Calculated properties

Task: estimate the binary-encounter-Bethe (BEB) theory on Hartree-Fock orbitals with an ωB97M-V threshold result for gaseous InEt (name: ethylindium) (remark: not checked against measurements).
Answer: total electron ionization cross section at 50 eV 10.2 Å², total electron ionization cross section at 70 eV 10.6 Å², total electron ionization cross section at 100 eV 10.1 Å², total electron ionization cross section at 200 eV 8.00 Å², total electron ionization cross section at 500 eV 4.77 Å² and total electron ionization cross section at 1000 eV 2.93 Å²

Task: estimate the rev-vdW-DF2 result for Si-terminated NbSi2(10-12) with one Nb atom 0.7 Å below the surface replaced by Ga (remark: this method missed its lab check on pure metals).
Answer: substitution energy E_sub with GaH3 gas minus 3/2 H2 as the Ga reservoir and solid Nb as the Nb reservoir 0.03 eV and energy of the impurity at this site relative to the same kind of site 4.1 Å deep (negative means more stable here) -2.32 eV

Task: estimate the B2GP-PLYP-D3(BJ)//ωB97X-D3(BJ) result for the gas-phase dissociative ionization e⁻ + CH2OMe → OCH3 + CH2⁺ + 2 e⁻ (parent molecule: methoxymethyl radical) (remark: not checked against measurements).
Answer: Eth (thermochemical, 0 K) 14.38 eV

Q: What does scalar-relativistic r2SCAN give for an isolated pair of neutral Mn and Tc atoms (lowest electronic state found, relative to the separate atoms) (remark: not checked against measurements)?
A: The V(r = 0.25 Å) is 10927.7 eV, the V(r = 0.3 Å) is 7118.9 eV, the V(r = 0.35 Å) is 4754.8 eV, the V(r = 0.4 Å) is 3314.7 eV, the V(r = 0.45 Å) is 2373.2 eV and the V(r = 0.5 Å) is 1737.0 eV.

Task: estimate the transition-state theory on rev-vdW-DF2//r2SCAN+rVV10 result for the reaction O-H* + Hf(NMe2)4 → O-Hf(NMe2)3* + HNMe2 (Hf(NMe2)4 = tetrakis(dimethylamido)hafnium) at a full inhibitor layer of dichlorodimethylsilane (bound by SiMe2Cl2 + H* → SiC2H6Cl* + HCl; 2.8 per nm²), less one molecule per cell, on amorphous SiO2 with 4.1 OH per 100 Å² of surface (1.45 nm² periodic slab, gas held at 10 Pa) (remark: not checked against measurements; from a constrained structure, not a true saddle; one patch of a glass that a learned potential made; the slab has a lower form; with estimated vibrations).
Answer: log10 of the site-normalised net rate (s⁻¹) at 150 °C, parallel reactions not considered -0.2, log10 of the site-normalised net rate (s⁻¹) at 250 °C, parallel reactions not considered -1.2 and log10 of the site-normalised net rate (s⁻¹) at 350 °C, parallel reactions not considered -1.9

Q: What does PBEsol give for Ir on Ni's site in NiSi in Pnma (remark: not checked against measurements)?
A: The ΔEf relative to the most stable Ir site (Ni-rich limit set by E_f = 0 for a native defect) is 0.00 eV, the ΔEf relative to the most stable Ir site (Si-rich limit set by E_f = 0 for a native defect) is 0.00 eV and the E_f − E_f,min for Ir sites at mid-range chemical potentials is 0.00 eV.

Task: estimate the r2SCAN result for Al on Zn's site next to interstitial O in InGaZnO4 in P2/m (with its cations ordered, in its lowest form at each charge) (remark: not checked against measurements).
Answer: Ω_rel for q = +1 with EF at the valence-band maximum 9.7 Å³, relaxation volume in charge state +1 with the Fermi level at the conduction band minimum 12.9 Å³, rate of change of the formation energy with equibiaxial tensile strain in (001), charge +1, Fermi level at the top of the valence band 21 meV/% and rate of change of formation energy with axial tensile strain, stress applied along [100] only, charge +1, electron chemical potential at the valence band maximum 25 meV/%

Q: What does rev-vdW-DF2 give for AlCpCl2 adsorbed on Al-terminated RuAl(100) (remark: this method missed its lab check on binding energies)?
A: The G_ads (harmonic), 10 Pa, 200 °C is -1.09 eV, the G_ads (harmonic), 10 Pa, 300 °C is -0.81 eV and the G_ads (harmonic), 10 Pa, 400 °C is -0.53 eV.

Q: What does transition-state theory on HSE06-D3(BJ)//r2SCAN+rVV10 give for the reaction [C2H3O2]* + MoOF4 → F* + [C2H3O2]MoOF3 at a full inhibitor layer of acetic acid (bound by AcOH + NH2* → C2H3O2* + NH3; 4.3 per nm²), less one molecule per cell, on amorphous Si3N4 surface with 4.3 NH2 nm⁻² and 4.3 NH nm⁻² (1.16 nm² periodic slab, gas held at 10 Pa) (remark: not checked against measurements; from a constrained structure, not a true saddle; its edge-sharing tetrahedra may be unusually reactive; one patch of a glass that a learned potential made; the slab has a lower form; with estimated vibrations)?
A: The log10 of the site-normalised net rate (s⁻¹) at 250 °C, parallel reactions not considered is -7.6, the log10 of the site-normalised net rate (s⁻¹) at 400 °C, parallel reactions not considered is -5.9 and the log10 of the site-normalised net rate (s⁻¹) at 550 °C, parallel reactions not considered is -4.8.

Q: What does HSE06 on r2SCAN+rVV10 geometries give for monoclinic (P21/c) ZrO2 with Lu on 18.8% of the cation sites and compensating vacancies on 4.69% of the O sites (stress-free, one quasi-random Zr26Lu6O61 cell) (remark: not checked against measurements; the polar phase is strongly distorted; the monoclinic phase is strongly distorted)?
A: The ΔE relative to the polar Pca2_1 phase is -40.3 meV per formula unit.

Q: What does a collision-limit estimate on CCSD(T)//PBE0-D3(BJ) give for the gas-phase reaction BCl2(NEt2) → BCl2 + NEt2 (remark: not checked against measurements)?
A: The log10 of an upper bound on the high-pressure rate constant in s⁻¹ at 200 °C is -37.6, the log10 of an upper bound on the high-pressure rate constant in s⁻¹ at 300 °C is -27.5 and the log10 of an upper bound on the high-pressure rate constant in s⁻¹ at 400 °C is -20.5.

Q: What does ωB97X-D3(BJ) give for gaseous Si(iBu)Cl2 (name: dichloro(isobutyl)silicon)?
A: The Si partial atomic charge (Hirshfeld) is 0.28 e, the Hirshfeld charge on the isobutyl ligand is -0.01 e, the net charge on each Cl atom from Hirshfeld population analysis is -0.13 e, the Hirshfeld Nα − Nβ for the Si atom is 0.67, the Hirshfeld spin population on the isobutyl ligand is 0.13 and the Hirshfeld spin population per Cl atom is 0.10.

Q: What does r2SCAN give for cleavage through a sheet of Mg on Si sites in the (111) plane of Si in Fd-3m (1.95 Mg per nm² or 1 per 4 primitive cells of the plane, neutral cell, cut between atomic planes 2.36 Å apart)?
A: The normal traction Tn at rigid opening δ = 2.2 Å is 2.32 GPa.

Q: What does rev-vdW-DF2 give for *CH3N(CH2)CH3 → *CH3N(CH)CH3 + *H over Ru(0001) (remark: not checked against measurements)?
A: The reaction energy with each species adsorbed separately is -0.25 eV.

Q: What does r2SCAN + T-matrix and Boltzmann transport give for Ta_In in ZB InAs (1E20 defects/cc, defect charge +2, free-carrier scattering off) (remark: this method missed its lab check on dopants that give free carriers; the defect's scattering is probably a little low; the change in the bonds probably reaches beyond the atoms calculated; the host's gap nearly or wholly closes in this functional)?
A: The lattice thermal conductivity at 300 K with a boundary scattering length of 20 nm is 2.53 W/mK, the lattice thermal conductivity at 300 K with a boundary scattering length of 100 nm is 4.89 W/mK and the lattice thermal conductivity at 300 K with a boundary scattering length of 1000 nm is 8.94 W/mK.

Task: estimate the HSE06 on r2SCAN geometries result for an O atom (bonded to 1 In and 3 Zn; 2.91 Å from the defect) at an O vacancy holding one H (charge +1; as H on metal; the missing O was bonded to 3 In and 1 Zn; nearest metals Zn at 1.9 Å, In at 2.2 Å, In at 2.6 Å, In at 2.7 Å and Zn at 2.7 Å) in a-In-Zn-O (cation ratio In:Zn = 1:1) (remark: such values missed their lab check; a learned potential made the glass).
Answer: C_Q(¹⁷O) 1.44 MHz

Q: What does LDA on r2SCAN+rVV10 geometries give for a free-standing (100) film of 6 cation layers cut from polar orthorhombic (Pca21) ZrO2 (polar axis c, 1×2 cell, bare, doped with 1 La for Zr and 1 interstitial H per 51 Å² cell, dopants in the second cation layer) (remark: not checked against measurements; includes a move of the H to the surface)?
A: The dopant formation energy with H2O and hexagonal La2O3 as sources and monoclinic ZrO2 as sink is -0.673 eV per La and the vacuum-level step change ΔΔE_vac (doped minus undoped, dopant side minus opposite side) is -1.54 eV.

Task: estimate the r2SCAN+SOC + Boltzmann transport with a constant relaxation time result for SrZn2Ge2 in No. 139 (at the r2SCAN equilibrium geometry) (remark: the same calculation in r2SCAN missed its lab check on Hall coefficients for a constant mean free path).
Answer: low-field Hall coefficient R0 for H ∥ a at T = 295 K 8.86 ×10⁻¹⁰ m³/C, initial slope dρ_H/dB of the ordinary Hall resistivity at 295 K for B ∥ c (negative if electron-like) 2.01 ×10⁻¹⁰ m³/C and ordinary Hall coefficient R0 in the weak-field limit at 295 K, averaged over directions (negative for electron-like carriers) 6.58 ×10⁻¹⁰ m³/C

Task: estimate the harmonic transition-state theory on rev-vdW-DF2 result for the reaction CHCHCHC* → CCHCHC* + H* on Al/Ir-terminated IrAl(110) (remark: this method missed its lab check on barriers).
Answer: log10 of the forward rate constant in s⁻¹ at 200 °C 10.6, log10 of the forward rate constant in s⁻¹ at 300 °C 11.0, log10 of the forward rate constant in s⁻¹ at 400 °C 11.3 and log10 of the reverse reaction rate per site in s⁻¹ at unit coverages and 300 °C 7.0

Q: What does DD-r2SCAN give for S_O in rock salt MgO (net spin moment: 1 μB for charge +1, 0 μB for charge 0) (remark: such values missed their lab check)?
A: The reorganization energy in charge state +1, from the optimized geometry of charge state 0 is 1.02 eV, the Huang–Rhys factor in charge state +1, starting from the geometry of charge state 0 is 16, the effective phonon energy at charge +1, +1/0 configuration coordinate is 54 meV, the reorganization energy in charge state 0, from the optimized geometry of charge state +1 is 1.15 eV, the Huang–Rhys factor in charge state 0, starting from the geometry of charge state +1 is 17 and the effective phonon energy at charge 0, +1/0 configuration coordinate is 60 meV.

Task: estimate the HSE06 result for wurtzite Al0.67Sc0.33N with 8.33% of the anions replaced by P (zero stress, one Al32Sc16P4N44 special quasirandom structure (SQS), single-domain) (remark: the same calculation in r2SCAN+rVV10 missed its lab check).
Answer: piezoelectric coefficient d33 11.9 pm/V, piezoelectric coefficient d31 -4.5 pm/V, piezoelectric coefficient d15 -2.4 pm/V and d33,f of a substrate-clamped film along the c axis 7.72 pm/V

Task: estimate the HSE06 result for O interstitial in amorphous In-Ga-Zn-O (In:Ga:Zn = 5:1:6) (at a site where it rests at charge 0 as a peroxide ion, with O bonded to Ga at 1.88 Å, In at 2.37 Å, and O bonded to Zn at 2.01 Å, Zn at 2.12 Å, In at 2.36 Å) (remark: a learned potential made the glass; not checked against measurements, and a related check on crystals missed; a single hole may be bound too weakly; one site in one model; includes a lasting rearrangement of the glass).
Answer: (-1/0) acceptor level below the conduction band 1.05 eV, (-2/-1) double acceptor level below the conduction band 0.79 eV, (-1/0) acceptor level above the valence band 1.11 eV and (-2/-1) double acceptor level above the valence band 1.37 eV

Task: estimate the LAK on r2SCAN geometries result for an O atom (bonded to 3 In at 2.07 to 2.09 Å) in amorphous In2O3 (defect-free, quenched sample 2) (remark: such values missed their lab check; a learned potential made the glass).
Answer: C_Q(¹⁷O) 3.57 MHz

Task: estimate the r2SCAN result for diffusion of interstitial nitrogen in face-centered cubic Ir (path: the lowest for long-range travel) (remark: the same calculation in PBEsol missed its lab check).
Answer: lowest principal value of the migration dipole tensor, P_saddle − ⟨P_ground⟩ with the ground state averaged over its orientations (positive when it dilates the lattice) -7.8 eV, intermediate principal component of the activation elastic dipole, saddle point minus orientation-averaged ground state (positive if it expands the crystal) 5.7 eV and largest principal value of the saddle-point elastic dipole tensor relative to the orientationally averaged ground-state dipole tensor (positive for lattice expansion) 5.7 eV

Task: estimate the r2SCAN+rVV10 result for a freestanding (001)-oriented HfO2 thin film 8 cation layers thick, cut from the ferroelectric orthorhombic Pca2_1 phase (Ps along c, 1 × (OH⁻ on the + face, H⁺ on the − face) adsorbed per cell of area 26 Å²) (remark: not checked against measurements).
Answer: layer-averaged bond length for cation layer 1 (layer 1 at the positive polar face) 2.078 Å, layer-averaged bond length for cation layer 2 (layer 1 at the positive polar face) 2.133 Å, layer-averaged bond length for cation layer 3 (layer 1 at the positive polar face) 2.131 Å, layer-averaged bond length for cation layer 4 (layer 1 at the positive polar face) 2.131 Å, layer-averaged bond length for cation layer 5 (layer 1 at the positive polar face) 2.131 Å and layer-averaged bond length for cation layer 6 (layer 1 at the positive polar face) 2.131 Å

Q: What does r2SCAN give for Nb4N5 in No. 87?
A: The unit-cell parameter a is 6.881 Å and the c-axis length is 4.279 Å.
Experimentally, it has a = 6.853, c = 4.27 Å (powder).

Q: What does ωB97M-V//ωB97X-D3(BJ) give for H atom loss from gaseous AsH2Cl to form AsHCl (remark: not checked against measurements)?
A: The bond cleavage energy at 0 K is 2.91 eV.

Q: What does RPBE//rev-vdW-DF2 give for CH2N* → HCN* + H* on the Si-terminated (10-11) surface of hexagonal MoSi2?
A: The reaction barrier measured from the adsorbed reactant is 0.85 eV.

Task: estimate the HSE06 ΔSCF on r2SCAN geometries result for a vacancy of B next to interstitial H in cubic BAs in F-43m (charge -2, atom: B with 4 As at 2.05 to 2.08 Å, 3.4 Å from the defect) (remark: such values missed their lab check, which had only other elements).
Answer: change in boron 1s binding energy from its perfect-crystal value -0.98 eV

Task: estimate the r2SCAN+rVV10 result for MoSSe on MoSe2 (bilayer, AbA CbC, S-Mo-Se bottom to top) (site order bottom to top, uppercase = anion, coherently strained layers) (remark: not checked against measurements).
Answer: E_VBM(Γ) − E_vac (top side) -4.849 eV, fraction of the VBM probability density in layer 1 from the bottom 57 %, fraction of the VBM probability density in layer 2 from the bottom 43 %, energy of the conduction band bottom at K with the top-side vacuum level set to zero -3.996 eV, contribution of layer 1 from the bottom to the conduction band minimum 0.00 % and contribution of layer 2 from the bottom to the conduction band minimum 100 %

Q: What does r2SCAN+rVV10 give for wurtzite-structure AlN with 16.7% of its cation sites occupied by Lu ((0001) film, +2% biaxial strain, one Al40Lu8N48 SQS)?
A: The cell volume divided by the number of cation sites is 22.98 Å³, the c-to-a ratio is 1.516, the ⟨u⟩ is 0.3945 and the average biaxial film stress σf (compressive negative) is 7.0 GPa.

Q: What does RPBE give for a single Mo adatom at an Si-substituted close-packed step of Mo(110), with every second edge atom replaced by Si (remark: the same calculation in r2SCAN+rVV10 missed its lab check on barriers; the adatom is metastable, as it's lower once it enters or rearranges the surface; the added element's arrangement is assumed)?
A: The Ed on the upper terrace (hop mechanism) is 0.584 eV, the diffusion barrier for hopping along the lower step edge is 0.675 eV, the barrier for adatom descent by rolling over the step edge, from the upper-edge site is 1.551 eV, the additional step-edge barrier for hopping down, taken as descent saddle energy minus terrace saddle energy is 1.590 eV, the activation energy for step descent via the exchange mechanism, starting at the upper edge is 0.719 eV and the ΔEES for the exchange mechanism, ETS(descent) − ETS(terrace) is 0.757 eV.